Simulation summary

When a nanosheet of HfNBr (hafnium nitride bromide) is calculated with PBE0@PBE, the theoretical lowest direct bandgap is 3.980 eV.

We ran PET-OMat-S+D3(BJ) (machine-learned potential) on Ga2TeSe (P-6m2, no. 187) (at 4 gigapascals) (remark: without LO-TO splitting) and found that its highest phonon wavenumber at q = 0 (without LO–TO splitting) is 310 1/cm.

We ran PBE on Hf3NbSi8 (C222, no. 21) and found that its near-Fermi-level density of states (DOS, window half-width ≈ 0.4 eV) is 0.255 states/eV per atom.

We ran PET-MAD-S 1.6+D3(BJ) (machine-learned potential) on ScInN2 (R-3m, no. 166) and found that its Hill-averaged shear modulus G_H is 119.4 GPa, its VRH-averaged elastic modulus E is 299.0 GPa, its C11 is 396.4 GPa, its C12 is 113.3 GPa, its C13 is 100.6 GPa and its C33 is 384.4 GPa.

When VWN2 (Pmn21, no. 31) is calculated with PBEsol, the near-Fermi-level density of states (DOS, window half-width ≈ 0.2 eV) is 0.638 states/eV per atom.

We ran LDA on Ga2AsBr (R3m, no. 160) (-0.5% (0001) biaxial strain) (remark: without LO-TO splitting) and found that its highest phonon wavenumber at q = 0 (without LO–TO splitting) is 288 1/cm.

When a nanosheet of Sb2Te3 (antimony telluride) is calculated with LDA (remark: without LO-TO splitting), the highest phonon wavenumber at q = 0 (without LO–TO splitting) is 183 1/cm.

When SiGe (P-6m2, no. 187) (-1.5% (10-10) biaxial strain) is calculated with GFN1-xTB (tight binding), the E(ε) − E(0) is 4.992 meV/atom and the average in-plane stress (σ_xx + σ_yy)/2 (tensile > 0) is -2.309 GPa.

We ran r2SCAN on Zn2Sn2GeO8 (C2/m, no. 12) and found that its mean atomic volume is 12.4 Å3/atom.

We ran PBEsol on BaCl2 (barium chloride) (P-62m, no. 189) (ε_[0001] = -2%, uniaxial) and found that its lowest optical phonon frequency at Γ (imaginary shown as negative) is 47.88 1/cm and its ε_∞ (isotropic average) is 3.413.

When SrPbTi2O6 (I-42m) (+0.5% biaxial strain in the (001) plane) is calculated with PBEsol, the E(ε) − E(0) is 0.484 meV/atom and the average in-plane stress (σ_xx + σ_yy)/2 (tensile > 0) is 1.568 GPa.

When TiCrCSi (R3m, no. 160) (ε_[0001] = -1.5%, uniaxial) is calculated with r2SCAN, the cell parameter a is 2.978 Å, the c lattice constant is 18.45 Å, the volumetric mass density is 4.922 g cm⁻³, the mean nearest-neighbour (NN) spacing is 2.144 Å, the shortest Si–X distance (X in the first shell) is 2.536 Å and the maximum distance from Si to its first-shell neighbors is 2.978 Å.

We ran PBE on In2PAs (P3m1, no. 156) and found that its volumetric mass density is 4.974 g cm⁻³, its mean nearest-neighbour (NN) spacing is 2.610 Å, its cell parameter a is 4.285 Å, its c lattice constant is 7.045 Å and its average nearest-neighbor distance at the 4-coordinate In site is 2.630 Å.

We ran MACE-MPA-0 (machine-learned potential) on bixbyite yttrium oxide (+1.2% (001) biaxial strain) and found that its mean atomic volume is 15.5 Å3/atom. Measurements on unstrained Y2O3 (Ia-3) find a volume of 14.91 Å³/atom (diffraction).

We ran MACE-MPA-0 (machine-learned potential) on PdAg4Cd2Au (R-3m, no. 166) and found that its lowest optical phonon frequency at Γ (imaginary shown as negative) is 48.62 1/cm.

We ran r2SCAN+rVV10 on AgCrTe2 (R3m, no. 160) (+3% biaxial (0001) strain at constant perpendicular cell length) and found that its largest local magnetic moment (spin contribution) is 3.285 μB, its E(ε) − E(0) is 16.07 meV/atom and its average in-plane stress (σ_xx + σ_yy)/2 (tensile > 0) is 3.081 GPa.

When Ba2YCu4O8 (Y-124) (Cmmm, no. 65) is calculated with r2SCAN (remark: doubtful: it includes the strain energy of another functional's geometry), the formation energy is -1.89 eV/atom.

We ran PBEsol on Sc2MnO3S (P-6m2) (remark: doubtful) and found that its largest local magnetic moment (spin contribution) is 3.617 μB.

We ran PET-OMat-S (machine-learned potential) on Ti2GeSi3 (P2/c) (+2% biaxial strain in the (001) plane) and found that its E(ε) − E(0) is 9.011 meV/atom and its average in-plane stress (σ_xx + σ_yy)/2 (tensile > 0) is 4.735 GPa.

We ran PBE on WMoN2 (P3m1, no. 156) and found that its near-Fermi-level density of states (DOS, window half-width ≈ 0.2 eV) is 0.639 states/eV per atom.

When alpha-cristobalite germanium dioxide is calculated with rSCAN (remark: doubtful: it includes the strain energy of another functional's geometry), the structural energy difference relative to the C2/c form is -32.00 meV/atom.

When ThCr2Si2-type LaPd2As2 (+2% (001) biaxial strain) is calculated with r2SCAN, the near-Fermi-level density of states (DOS, window half-width ≈ 0.2 eV) is 0.308 states/eV per atom, the E(ε) − E(0) is 5.799 meV/atom and the average in-plane stress (σ_xx + σ_yy)/2 (tensile > 0) is 2.261 GPa.

We ran PBEsol on Ta2O5 (tantalum pentoxide) (Pmmn, no. 59) (+3% biaxial (100) strain at constant perpendicular cell length) and found that its harmonic mean of the directional hole effective masses is 2.609 m_0, its E(ε) − E(0) is 33.04 meV/atom and its average in-plane stress (σ_xx + σ_yy)/2 (tensile > 0) is 11.71 GPa.

We ran PBEsol on Ga3AlAs4 (Pc) and found that its mean atomic volume is 23.0 Å3/atom.

We ran MACE-MPA-0 (machine-learned potential) on HfNb3N4 (Pm-3m, no. 221) and found that its bulk modulus B_0 is 311 GPa.

We ran PBE on rhombohedral bismuth and found that its mean atomic volume is 36.8 Å3/atom. Measurements on it find a volume of 35.38 Å³/atom (diffraction).

We ran PBE on Ba2FeTaO6 (barium iron tantalate) (P4/mmm, no. 123) (ε_[100] = +1.2%, uniaxial) (remark: not the ground state) and found that its near-Fermi-level density of states (DOS, window half-width ≈ 0.2 eV) is 0.234 states/eV per atom, its spin polarization P close to the Fermi level is -57.77 %, its largest local magnetic moment (spin contribution) is 3.596 μB, its E(ε) − E(0) is 1.296 meV/atom and its uniaxial tensile stress (negative in compression) is 2.692 GPa.

We ran PBEsol on MgSn2ZnO4 (Pm, no. 6) and found that its electron effective mass m* is 0.43 m_0.

We ran PBE on HfZrN (Cmmm, no. 65) (constrained to the HfTiN lattice) and found that its near-Fermi-level density of states (DOS, window half-width ≈ 0.2 eV) is 0.470 states/eV per atom.

When Ni6GeSi (P4/mmm, no. 123) (-1.2% (001) biaxial strain) is calculated with PET-OMat-S (machine-learned potential), the E(ε) − E(0) is 3.114 meV/atom and the average in-plane stress (σ_xx + σ_yy)/2 (tensile > 0) is -3.868 GPa.

We ran PBEsol on MgSiSb2 (P3m1, no. 156) and found that its mean atomic volume is 30.4 Å3/atom.

When TiSiC2 (P3m1, no. 156) (+3% (0001) biaxial strain) is calculated with PET-OMat-S (machine-learned potential), the E(ε) − E(0) is 21.61 meV/atom and the average in-plane stress (σ_xx + σ_yy)/2 (tensile > 0) is 9.169 GPa.